First-principles data

In experiments on Se (P3121), the shear modulus is 6.46 GPa (gray), the Young's modulus is 23.4 GPa (trigonal, isotropic value calculated from elastic data), the C11 is 19.8 GPa (at room temperature, on a single crystal), the C12 is 7.1 GPa (hexagonal, single crystal, 300 K) and the C13 is 26.2 GPa (hexagonal, single crystal, 300 K). PBEsol gives t-Se (remark: doubtful: it relaxed to a cell whose proportions differ from the given one's by over 8%) a shear modulus (Hill average) of 19.70 GPa, a Young's modulus (Hill average) of 48.25 GPa, an elastic constant C11 of 37.12 GPa, an elastic constant C12 of 10.50 GPa and an elastic constant C13 of 28.91 GPa.